| Crystal | Space group | Case | Method | Calculated max. energy gap near EF [eV] | Calculated gap between the highest occupied and lowest unoccupied levels [eV] | measured |
|---|---|---|---|---|---|---|
| Ca3SiO | Imma | Br substituting for Si, 1 in 6 | DFT-PBEsol | 0.353 | 0.000 | undoped Ca3SiO (Imma): band gap 0.87 eV (powder, diffuse reflectance) |